Calculated properties

* BaLaCo2O6 [P4/nmm]: r2SCAN meta-GGA V/N 12 Å3/atom
* hexagonal Sc2SnB2 [P-6m2, No. 187], NSP calculation: DFT (PBE) V/N 15 Å3/atom
* rhombohedral BeB [R-3m, No. 166]: DFT (PBE) V/N 7 Å3/atom
* monoclinic CoPtO3 [C2/m, No. 12]: r2SCAN+U V/N 11 Å3/atom
* tetragonal MgMn2Co [P4/mmm, No. 123]: DFT (PBE) V/N 14 Å3/atom
* TlBa2InS4 [Ama2]: r2SCAN+rVV10 V/N 27 Å3/atom
* tetragonal NbSbO [P4/nmm, No. 129]: r2SCAN meta-GGA V/N 19 Å3/atom
* Pb5Bi2O8 [P1]: r2SCAN+rVV10 V/N 20 Å3/atom
* trigonal Ti2V2AlC3 [P3m1, No. 156]: r2SCAN meta-GGA V/N 11 Å3/atom
* TiMoAs4 [Cm]: DFT (PBE) V/N 17 Å3/atom
* hexagonal Co (cobalt) [P63/mmc, No. 194]: r2SCAN meta-GGA V/N 11 Å3/atom [observed: Co (Fm-3m): volume 11.13 Å³/atom (291 K, diffraction)]
* Sr2AgZn2P3 [P63mc]: r2SCAN meta-GGA V/N 22 Å3/atom
* Li2(N3)Br [P-4m2]: DFT (PBE) V/N 18 Å3/atom
* monoclinic CdMnI4 [C2/m, No. 12]: r2SCAN+U+rVV10 V/N 35 Å3/atom
* monoclinic Na11Pt2Au7 [C2/m, No. 12]: r2SCAN meta-GGA V/N 21 Å3/atom
* cubic Li2PtSn [F-43m, No. 216]: r2SCAN+rVV10 V/N 16 Å3/atom
* hexagonal HfIr3 [P63/mmc, No. 194]: r2SCAN meta-GGA V/N 15 Å3/atom [observed: HfIr3 (Pm-3m): volume 15.23 Å³/atom (diffraction)]
* tetragonal RbMnSe2 [I-4m2, No. 119]: DFT (PBE) V/N 29 Å3/atom
* cubic Y4Pt7Al6 [Im-3m, No. 229]: DFT (PBE) V/N 18 Å3/atom
* rhombohedral In4Hf3O12 [R3, No. 146]: DFT (PBE) V/N 13 Å3/atom
* Rb2FeAuCl6 [I4/mmm]: r2SCAN+rVV10 V/N 26 Å3/atom
* Cs2Mn3S4 [Ibam]: HSE06 hybrid DFT V/N 28 Å3/atom [observed: volume 26.86 Å³/atom (diffraction)]
* monoclinic CoWCl5 [C2/m, No. 12]: r2SCAN+U V/N 24 Å3/atom
* trigonal AgAlSe2 (silver aluminum selenide) [P3m1, No. 156]: HSE06 hybrid DFT V/N 21 Å3/atom [observed: AgAlSe2 (I-42d): volume 23.83 Å³/atom (diffraction)]